Simulation summary

Sb2SSeI2, freestanding sheet
functional: PBE+D3(BJ)
hole mass (harmonic mean over directions): 2.313 m_e

monoclinic GeTi5C5Sn (Cm)
functional: MACE-MPA-0 (machine-learned potential)
shear modulus (Hill average): 85.42 GPa
Young's modulus (Hill average): 220.9 GPa
Poisson's ratio (Hill average): 0.293
longitudinal speed of sound in a polycrystal: 7.126 km/s
transverse speed of sound in a polycrystal: 3.857 km/s
elastic Debye temperature: 562.5 K

YInN2 (P4/mmm), +2% uniaxial strain along [110]
functional: DFT (PBEsol)
remark: doubtful
density of states within about 0.2 eV of the Fermi level: 0.040 states/eV per atom

rhombohedral Hf3Ge3N8 (R3)
functional: DFT (PBEsol)
remark: doubtful
hole mass (harmonic mean over directions): 3.155 m_e

monoclinic ordered CoNiSi0.75Ge0.25 (Pm)
functional: DFT (PBE)
theoretical band gap: 0.0 eV

ilmenite CoTiO3
functional: MACE-MPA-0 (machine-learned potential)
volume: 11 Å³ per atom
measured: volume 10.27 Å³/atom (diffraction)

Cd5HgS2Se4 (P3m1), +1.6% biaxial strain in the (0001) plane
functional: Stillinger-Weber (force field)
volume: 27 Å³ per atom

orthorhombic TaIrO4 (Cmmm)
functional: DFT (PBE)
volume: 12 Å³ per atom

cubic BaTiO3 (Pm-3m)
functional: DFT (r2SCAN)
remark: without LO-TO splitting
highest zone-center phonon frequency: 472 cm⁻¹
measured: BaTiO3 (P4mm): highest zone-centre phonon 515 cm⁻¹ (single crystal, Raman)

orthorhombic Pb2SnTiS6 (Amm2)
functional: DFT (PBEsol)
mean electron effective mass: 1.11 electron masses

orthorhombic Ga2AlPAs2 (Imm2), (001) biaxial strain, ε∥ = +1%, ε⊥ = 0
functional: mBJ
mean electron effective mass: 0.12 electron masses

hexagonal TaMoPt2Se8 (P-6m2)
functional: GFN1-xTB (tight binding)
remark: doubtful: it relaxed to a cell whose proportions differ from the given one's by over 8%
volume: 17 Å³ per atom

trigonal ordered Zr0.5Ti0.5Mo2N3 (P-3m1), under biaxial strain of +0.75% in the (0001) plane
functional: DFT (PBEsol)
strain normal to the (0001) plane: -0.388 %

hexagonal MoSeTe (P-6m2)
functional: vdW-DF
lowest optical phonon at the zone centre (negative if imaginary): 23.35 cm⁻¹

cubic ordered InP0.5As0.5 (F-43m), under biaxial strain of -1.6% in the (001) plane
functional: GFN1-xTB (tight binding)
volume: 27 Å³ per atom

rhombohedral VCl3 (R-3), under biaxial strain of +1.5% in the (0001) plane
functional: DFT (r2SCAN)
remark: not the ground state
largest spin moment on one atom: 1.766 μB